Computed values

Task: estimate the PET-OMAD-S (machine-learned potential) result for TiHfCN in P4/mmm, tetragonal.
Answer: E_form -1.5 eV atom⁻¹

Q: What does MACE-MPA-0 (machine-learned potential) give for V₂WMo₂C₅ in R3̄m, rhombohedral?
A: The cell volume per atom is 10 Å3/atom.

Q: What does CHGNet 0.3.0 (machine-learned potential) give for MgZn₂O₃ in P3m1, trigonal ((0001)-plane biaxial strain: -3%, cell clamped out of plane)?
A: The lowest optical-branch frequency at the BZ center (negative for an imaginary mode) is 43.17 cm⁻¹.

Q: What does HSEsol give for La₄CdOS₆ in P6₃mc, hexagonal?
A: The theoretical Eg is 3.3 eV.

Q: What does LDA give for HfSSe in C2/m, monoclinic?
A: The theoretical Eg is 0.4 eV.

Task: estimate the PBE0@PBE result for ordered AlP₀.₅As₀.₅ in P4̄m2, tetragonal.
Answer: theoretical min. direct gap 2.769 eV

Task: estimate the PBE+D3(BJ) result for TaMo3S7Te in Cm (-1% biaxial strain in the (100) plane).
Answer: cell volume per atom 18 Å3/atom

Q: What does GLLB-SC give for ordered GeS₀.₅Se₀.₅ in Pmn2₁, orthorhombic?
A: The hole effective mass (harmonic mean over directions) is 0.405 mₑ.

Task: estimate the r2SCAN result for Li2MgGa in P63/mmc.
Answer: theoretical Eg 0.0 eV

Task: estimate the r2SCAN result for NaLiNi4O6 in P-3m1.
Answer: electronic DOS in a window of about ±0.4 eV centered on the Fermi energy 0.372 states/eV per atom, spin polarization near EF 95.56 % and maximum spin magnetic moment on a single atom 1.340 μB

Q: What does PET-OMat-S (machine-learned potential) give for Sn2Ge3S5 in C2/m?
A: The bulk modulus B is 46 GPa.

Task: estimate the PET-OMat-S (machine-learned potential) result for Ba₃Zn₂As₄ in C2/m, monoclinic.
Answer: cell volume per atom 29 Å3/atom
As measured, it has a volume of 28.08 Å³/atom (296 K, diffraction).

Task: estimate the r2SCAN result for NaSrV₂F₁₁ in I4/m, tetragonal.
Answer: net spin moment 0.1 μB per atom

Task: estimate the PBE result for Sr2LaFeO6 in R-3.
Answer: maximum spin magnetic moment on a single atom 2.351 μB

Q: What does r2SCAN give for rock-salt mercuric telluride?
A: The electronic DOS in a window of about ±0.2 eV centered on the Fermi energy is 0.571 states/eV per atom and the mean Fermi velocity ⟨vF⟩ is 7.509 10⁵ m/s.

Task: estimate the r2SCAN+rVV10 result for TiAs in P63/mmc (-1% uniaxial strain along [1-100]).
Answer: theoretical Eg 0.0 eV